First-principles data

Ti7NbN8 (space group C2/m) by PET-OMAD-S (machine-learned potential) (remark: without LO-TO splitting) => highest zone-center phonon 621 cm-1
CoRu (space group Pm-3m) by DFT-PBEsol (remark: doubtful; without LO-TO splitting) => highest zone-center phonon 219 cm-1
Cd2SeS (space group P-4m2) by DFT-PBE (remark: without LO-TO splitting) => highest zone-center phonon 237 cm-1
rock-salt hafnium nitride by SevenNet-l3i5 (machine-learned potential) (remark: without LO-TO splitting) => highest zone-center phonon 439 cm-1
LaPd2As2 (space group I4/mmm), biaxially strained by +2% in the (001) plane, cell otherwise fixed by DFT (LDA) (remark: without LO-TO splitting) => highest zone-center phonon 225 cm-1
scacchite (manganese(II) chloride) (space group R-3m) by rVV10 (remark: not the ground state; without LO-TO splitting) => highest zone-center phonon 239 cm-1 [expt.: highest zone-centre phonon = 234.5 cm⁻¹ (298 K, A1g mode, Raman)]
AlBNAs (space group P3m1) by DFT-PBEsol (remark: without LO-TO splitting) => highest zone-center phonon 859 cm-1
AlB2N3 (space group Fmm2), under 3 GPa pressure by rVV10 (remark: without LO-TO splitting) => highest zone-center phonon 1192 cm-1
SiGe (space group P-6m2) by DFT-r2SCAN (remark: without LO-TO splitting) => highest zone-center phonon 471 cm-1 [expt.: Si0.5Ge0.5 (diamond-type random alloy, Fd-3m): highest zone-centre phonon = 490 cm⁻¹ (film, 300 K, Raman scattering)]
Ga4AlNAs4 (space group R3m) by GFN1-xTB (tight binding) (remark: without LO-TO splitting) => highest zone-center phonon 434 cm-1
Ru4Ge3C (space group R3), +0.5% [0001] uniaxial strain by PET-OMat-S (machine-learned potential) (remark: without LO-TO splitting) => highest zone-center phonon 555 cm-1
CuIn5Se8 (space group F-43m) by DFT-PBEsol (remark: without LO-TO splitting) => highest zone-center phonon 213 cm-1
YScN2 (space group I4_1/amd) by PET-OMat-S (machine-learned potential) (remark: without LO-TO splitting) => highest zone-center phonon 471 cm-1
YSi2TaO8 (space group I-4m2) by SevenNet-0 (machine-learned potential) (remark: without LO-TO splitting) => highest zone-center phonon 1017 cm-1
3C-silicon carbide, -1% equibiaxial strain in (001) by PBE+D3 (remark: without LO-TO splitting) => highest zone-center phonon 798 cm-1 [expt.: unstrained SiC (3C (zinc blende), F-43m): highest zone-centre phonon = 797.5 cm⁻¹ (292 K, FTIR reflectance)]
Ti2CN (space group P4/mmm), at 2 GPa by SevenNet-0 (machine-learned potential) (remark: without LO-TO splitting) => highest zone-center phonon 546 cm-1
Hg2SeTe (space group R3m) by PET-MAD-S 1.6+D3(BJ) (machine-learned potential) (remark: without LO-TO splitting) => highest zone-center phonon 163 cm-1
chromium niobate (space group Cmmm) by MACE-MPA-0 (machine-learned potential) (remark: without LO-TO splitting) => highest zone-center phonon 779 cm-1
TlIn2 (space group P6/mmm) by vdW-DF-cx (remark: doubtful: differences from other cells or methods may come from unequal k-meshes, smearings or other settings; without LO-TO splitting) => highest zone-center phonon 113 cm-1
CsCl-type lithium auride by DFT-PBEsol (remark: without LO-TO splitting) => highest zone-center phonon 354 cm-1
Li3Ag3H5Br (space group P3m1) by SevenNet-l3i5 (machine-learned potential) (remark: doubtful: it relaxed to a cell whose proportions differ from the given one's by over 8%; without LO-TO splitting) => highest zone-center phonon 1020 cm-1
CoAl2Cu (space group P-6m2) by PET-OMat-S (machine-learned potential) (remark: without LO-TO splitting) => highest zone-center phonon 343 cm-1
Mg3ZnSe4 (space group Pm-3m) by DFT-PBE (remark: without LO-TO splitting) => highest zone-center phonon 214 cm-1
SnSi3C4 (space group Amm2) by PET-OMat-S (machine-learned potential) (remark: without LO-TO splitting) => highest zone-center phonon 817 cm-1
ZrTa2W3C6 (space group Cm) by PET-OMat-S (machine-learned potential) (remark: without LO-TO splitting) => highest zone-center phonon 696 cm-1
InGaSb2 (space group P3m1) by PET-OMAD-S (machine-learned potential) (remark: without LO-TO splitting) => highest zone-center phonon 197 cm-1
In4AlN3As2 (space group R3m) by PET-OMat-S (machine-learned potential) (remark: without LO-TO splitting) => highest zone-center phonon 672 cm-1
W3Re (space group P2/m) by DFT-PBE (remark: without LO-TO splitting) => highest zone-center phonon 209 cm-1
chalcopyrite copper gallium diselenide, -1% [001] uniaxial strain by DFT-PBEsol (remark: without LO-TO splitting) => highest zone-center phonon 244 cm-1 [expt.: unstrained CuGaSe2 (chalcopyrite, I-42d): highest zone-centre phonon = 273 cm⁻¹ (single crystal, E mode, Raman)]
W2MoReS8 (space group P3m1) by GFN1-xTB (tight binding) (remark: doubtful: it relaxed to a cell whose proportions differ from the given one's by over 8%; without LO-TO splitting) => highest zone-center phonon 442 cm-1
InGaAlSb3 (space group Cm) by PET-OMAD-S+D3(BJ) (machine-learned potential) (remark: without LO-TO splitting) => highest zone-center phonon 319 cm-1
ZrSi2Ge3 (space group I-4m2) by MACE-MPA-0 (machine-learned potential) (remark: without LO-TO splitting) => highest zone-center phonon 308 cm-1